DFT results

| Compound | Space group | Case | Theory | Remark | Result | expt. |
|---|---|---|---|---|---|---|
| chalcopyrite CuGaS2 | - | Sn_Ga center, 1 out of 8 | DD-RSH-CAM | doubtful | computed largest eigenvalue gap in the neighborhood of the Fermi level 0.901 eV; net spin magnetisation per cell 0.500 μ_B; highest spin moment of any atom 0.114 μ_B | undoped CuGaS2 (I-42d): band gap 2.35 eV (powder, 295 K, diffuse reflectance) |
| scandium sesquisulfide | #70 | sodium dopant on a scandium site (site 1 of 2), 1 out of 16 | HSE06 hybrid DFT | doubtful: the moment doesn't fit the electron count, so bands are partly filled on this k-mesh | computed largest eigenvalue gap in the neighborhood of the Fermi level 1.816 eV; computed ε(lowest unoccupied) − ε(highest occupied) 0.000 eV; net spin magnetisation per cell 1 μ_B; highest spin moment of any atom 0.066 μ_B | undoped Sc2S3 (Fddd): band gap 2.53 eV (powder, diffuse reflection spectroscopy) |
| LiCa2NSe | P4/mmm | Li_Ca^0 center, supercell of 40 atoms | HSE06 hybrid DFT | - | computed largest eigenvalue gap in the neighborhood of the Fermi level 1.899 eV; computed ε(lowest unoccupied) − ε(highest occupied) 0.000 eV | - |
| ordered InSe0.75S0.25 | P6_3mc | - | HSE06+D3(BJ) | - | computed largest eigenvalue gap in the neighborhood of the Fermi level 1.273 eV; computed ε(lowest unoccupied) − ε(highest occupied) 1.273 eV | - |
| Rb2VMnF6 | Fm-3m | Ti_V center, 1 out of 4 | HSE06 hybrid DFT | doubtful | computed largest eigenvalue gap in the neighborhood of the Fermi level 2.071 eV; computed ε(lowest unoccupied) − ε(highest occupied) 2.071 eV | - |
| Zn2PN3 | Cm | - | HSE06 hybrid DFT | - | computed largest eigenvalue gap in the neighborhood of the Fermi level 4.198 eV; computed ε(lowest unoccupied) − ε(highest occupied) 4.198 eV | Zn2PN3 (Cmc21): band gap 3.8 eV (powder, 295 K, diffuse reflectance) |
| LiSc2BiO6 | R3 | V_Bi^0 center, supercell of 40 atoms | HSE12 | - | computed largest eigenvalue gap in the neighborhood of the Fermi level 1.846 eV; computed ε(lowest unoccupied) − ε(highest occupied) 1.846 eV; net spin magnetisation per cell 5 μ_B; highest spin moment of any atom 0.825 μ_B | - |
| Ag3SbS2Se2 | C2 | P substituting for S, 1 in 8 | HSE06 hybrid DFT | - | computed largest eigenvalue gap in the neighborhood of the Fermi level 0.322 eV; computed ε(lowest unoccupied) − ε(highest occupied) 0.000 eV | - |
| Cd3HgZn2Te6 | P3m1 | As_Te center (site 6 of 6), As doping level: 4.17% | HSE06 hybrid DFT | doubtful: differences from other cells or methods may come from unequal k-meshes, smearings or other settings | computed largest eigenvalue gap in the neighborhood of the Fermi level 1.025 eV | - |
| Pt2SSe | P-4m2 | - | GGA-PBEsol | - | computed largest eigenvalue gap in the neighborhood of the Fermi level 0.253 eV; computed ε(lowest unoccupied) − ε(highest occupied) 0.253 eV | - |
| ZrGeO4 | C2/c | - | HSE06 hybrid DFT | - | computed largest eigenvalue gap in the neighborhood of the Fermi level 5.849 eV; computed ε(lowest unoccupied) − ε(highest occupied) 5.849 eV | - |
| Ag4CdGe2S7 | Cc | Ga_Ge center (site 1 of 2), 1 out of 4 | HSE06 hybrid DFT | - | computed largest eigenvalue gap in the neighborhood of the Fermi level 1.721 eV; computed ε(lowest unoccupied) − ε(highest occupied) 0.000 eV | - |
| zincblende GaN | F-43m | Cr_Ga center, Cr doping level: 12.5% | HSE06 hybrid DFT | - | computed largest eigenvalue gap in the neighborhood of the Fermi level 1.830 eV; computed ε(lowest unoccupied) − ε(highest occupied) 0.000 eV; net spin magnetisation per cell 3 μ_B; highest spin moment of any atom 2.582 μ_B | undoped GaN (cubic, F-43m): band gap 3.3 eV |
| KUO3 | Pm-3m | - | GGA-PBEsol | - | computed largest eigenvalue gap in the neighborhood of the Fermi level 2.144 eV; computed ε(lowest unoccupied) − ε(highest occupied) 0.281 eV | - |
| 2H ε-GaSe | - | Rh_Ga center (site 1 of 2), 1 out of 16 | r²SCAN+D3(BJ) | - | computed largest eigenvalue gap in the neighborhood of the Fermi level 0.345 eV; computed ε(lowest unoccupied) − ε(highest occupied) 0.000 eV | undoped GaSe (P-6m2): band gap 2.0 eV (300 K) |
| RbKPb2As2 | P3m1 | Li_i^0 center, supercell of 24 atoms | HSE06 hybrid DFT | - | computed largest eigenvalue gap in the neighborhood of the Fermi level 0.551 eV; computed ε(lowest unoccupied) − ε(highest occupied) 0.000 eV | - |
| α-NaVO3 | - | N_O center (2-fold site), 1 out of 24 | HSE06 hybrid DFT | - | computed largest eigenvalue gap in the neighborhood of the Fermi level 2.214 eV; computed ε(lowest unoccupied) − ε(highest occupied) 2.214 eV; net spin magnetisation per cell 1 μ_B; highest spin moment of any atom 0.643 μ_B | undoped NaVO3 (C2/c): band gap 3.1 eV (powder, 295 K, diffuse reflectance) |
| KCuH2 | C2/m | V_H^0 center (site 1 of 2), supercell of 32 atoms | DD-r²SCANH | - | computed largest eigenvalue gap in the neighborhood of the Fermi level 1.726 eV; computed ε(lowest unoccupied) − ε(highest occupied) 1.726 eV; net spin magnetisation per cell 1 μ_B; highest spin moment of any atom 0.023 μ_B | - |
| ordered Ge0.2Si0.8 | I-4m2 | - | r2SCAN meta-GGA | - | computed largest eigenvalue gap in the neighborhood of the Fermi level 0.702 eV; computed ε(lowest unoccupied) − ε(highest occupied) 0.702 eV | Ge0.2Si0.8 (alloy, amorphous): optical gap 1.62 eV (film, hydrogenated (a-Si1-xGex:H), glow discharge) |
| K3B6O10Cl | R3m | V_O^0 center (site 1 of 3), supercell of 60 atoms | DFT-LDA | - | computed largest eigenvalue gap in the neighborhood of the Fermi level 3.517 eV; computed ε(lowest unoccupied) − ε(highest occupied) 3.517 eV | - |
| ordered Mg0.125Zn0.875O | Cm | V_O^0 center (site 3 of 6), supercell of 32 atoms | r2SCAN meta-GGA | - | computed largest eigenvalue gap in the neighborhood of the Fermi level 2.056 eV; computed ε(lowest unoccupied) − ε(highest occupied) 2.056 eV | - |
| Cu3P2O8 | R3 | As substituting for P (site 1 of 2), 1 in 4 | HSE06 hybrid DFT | not the ground state; doubtful | computed largest eigenvalue gap in the neighborhood of the Fermi level 3.353 eV | - |
| YAlO3 | Pnma | Zn substituting for Al, 1 in 8 | r2SCAN meta-GGA | - | computed largest eigenvalue gap in the neighborhood of the Fermi level 5.896 eV; computed ε(lowest unoccupied) − ε(highest occupied) 0.091 eV | - |
| powellite (CaMoO4) | - | Na_Mo center, 1 out of 4 | r2SCAN meta-GGA | - | computed largest eigenvalue gap in the neighborhood of the Fermi level 1.505 eV; computed ε(lowest unoccupied) − ε(highest occupied) 0.000 eV | undoped CaMoO4 (tetragonal scheelite, I41/a): band gap 4.5 eV (single crystal, optical absorption) |